{"formula": "trigonal YOF", "case": "F(i), growth conditions most conducive to defect formation", "xc": "r²SCAN with HSE06 band edges", "energy of formation for net charge +3 with the electron chemical potential at the VBM [eV]": -1.25}
{"formula": "NaNpP2O7", "sg": "C2", "xc": "r2SCAN", "calculated band-gap energy (incl. SOC) [eV]": 1.42}
{"formula": "Cu2HgSnSe2S2", "sg": "Fmm2", "xc": "r2SCAN", "√⟨u_a²⟩ of S at 298 K [Å]": 0.108, "rms vibrational amplitude of S in the b direction at 298 K [Å]": 0.108, "root-mean-square displacement of sulfur along the c axis at 298 K [Å]": 0.109}
{"formula": "Mn4Ta2O9", "sg": "Cc", "xc": "r2SCAN", "Curie–Weiss θ [K]": -260}
{"formula": "GaTeF", "sg": "Pm", "case": "interstitial H, in the growth that favours it most", "xc": "r²SCAN+rVV10 with HSE06 band edges", "energy of formation for net charge +1 with the electron chemical potential at the VBM [eV]": -0.32}
{"formula": "Nb5Mo4Mn", "sg": "P4/mmm", "xc": "r²SCAN + SOC", "Mn orbital moment for magnetization along the c axis [μB]": 0.009, "μ_orb of Mn (spins ∥ a) [μB]": 0.011}
{"formula": "RbPuAu2Sb2", "sg": "P-3m1", "xc": "r²SCAN+rVV10", "mean Bader atomic volume of rubidium [Å^3]": 29.4, "mean Bader atomic volume of plutonium [Å^3]": 21.7, "mean Bader atomic volume of gold [Å^3]": 28.5, "mean Bader atomic volume of antimony [Å^3]": 33.6}
{"formula": "hexagonal close-packed Tm", "xc": "r²SCAN+D3", "average volume per atom [Å3/atom]": 30, "observed": "volume 30.27 Å³/atom (diffraction)"}
{"formula": "Sr2Zn2As3", "sg": "C2/m", "xc": "HSE06 + SOC", "intrinsic thermopower along the third most conductive direction at 300 K [μV K⁻¹]": -890}
{"formula": "YAsS3", "sg": "Ama2", "xc": "r²SCAN+rVV10", "√⟨u_a²⟩ of S at 298 K [Å]": 0.122, "rms vibrational amplitude of S in the b direction at 298 K [Å]": 0.149, "root-mean-square displacement of sulfur along the c axis at 298 K [Å]": 0.150}
{"formula": "Pd2PtAu2", "sg": "R-3m", "xc": "r2SCAN", "electric field gradient (EFG) V_zz at gold nuclei [×10²¹ V/m²]": 3.04, "η of the EFG at Au": 0.00}
{"formula": "SrIrSn2", "sg": "P21/m", "xc": "r2SCAN", "electric field gradient (EFG) V_zz at iridium nuclei [×10²¹ V/m²]": 4.13, "η of the EFG at Ir": 0.85}
{"formula": "VCo2Ir", "sg": "P4/mmm", "xc": "r2SCAN", "η of the EFG at Co": 0.74}
{"formula": "Ni3Pt", "sg": "C2/m", "xc": "r²SCAN + SOC", "μ_orb of Pt (spins ∥ [1 0 −0.90]) [μB]": 0.067, "μ_orb of Pt (spins ∥ [0.31 0 1]) [μB]": 0.070}
{"formula": "CaGe(SO4)3", "sg": "R3c", "case": "300 K", "xc": "r2SCAN", "lattice thermal conductivity (κ_l) along [100] [W/mK]": 1.8, "lattice thermal conductivity along the b axis [W/mK]": 1.8, "phonon thermal conductivity parallel to c [W/mK]": 2.2}
{"formula": "LiLaP4O12", "sg": "C2/c", "case": "n-type conduction", "xc": "HSE06 + SOC", "thermoelectric power (TEP) at 600 K with doping of 1e+18 per cubic centimetre [μV K⁻¹]": -505, "thermoelectric power (TEP) at 600 K with doping of 1e+19 per cubic centimetre [μV K⁻¹]": -309, "thermoelectric power (TEP) at 600 K with doping of 1e+20 per cubic centimetre [μV K⁻¹]": -131, "thermoelectric power (TEP) at 600 K with doping of 1e+21 per cubic centimetre [μV K⁻¹]": -21}
{"formula": "Na2HfSi2O7", "sg": "P-1", "case": "Hf(Si), 2i site at (0.19, 0.56, 0.66), under the growth conditions most favorable for the defect", "xc": "r²SCAN with HSE06 band edges", "formation energy with the Fermi level at midgap [eV]": 1.90}
{"formula": "Ba5Ga2N4", "sg": "Cmce", "xc": "r²SCAN+rVV10", "total magnetic moment per atom [μ_B/atom]": 0.0}
{"formula": "V3PdAu", "sg": "I4mm", "xc": "r²SCAN + SOC", "MCA constant [MJ/m³]": 0.82, "magnetocrystalline anisotropy energy [meV per magnetic atom]": 0.19}
{"formula": "TiNbO4", "sg": "I-4m2", "xc": "r²SCAN+U", "average volume per atom [Å3/atom]": 13}
{"formula": "Ti3AuIn2", "sg": "P4/mmm", "xc": "r2SCAN", "electric field gradient (EFG) V_zz at gold nuclei [×10²¹ V/m²]": -24.7, "η of the EFG at Au": 0.00, "abs(C_Q) for Au [MHz]": 327, "highest ν_NQR(Au) [MHz]": 163}
{"formula": "Ca4Ag3Au", "sg": "Pmm2", "xc": "r2SCAN", "energy of the lowest-lying plasmon [eV]": 8.29, "spectral width of the indefinite-permittivity range [eV]": 0.00}
{"formula": "Ba3YInS6", "sg": "R-3c", "case": "valence-band holes", "xc": "HSE06 + SOC", "peak relaxation-time-normalized power factor at 300 K [×10¹⁰ W/(m K² s)]": 19, "peak relaxation-time-normalized power factor at 600 K [×10¹⁰ W/(m K² s)]": 29, "peak relaxation-time-normalized power factor at 900 K [×10¹⁰ W/(m K² s)]": 35}
{"formula": "Nb8Ir", "sg": "I4/mmm", "case": "193Ir Mössbauer spectrum", "xc": "r2SCAN", "quadrupole splitting (QS) at the Ir site [mm/s]": 4.11, "electric field gradient (EFG) V_zz at iridium nuclei [×10²¹ V/m²]": 26.6, "η of the EFG at Ir": 0.00}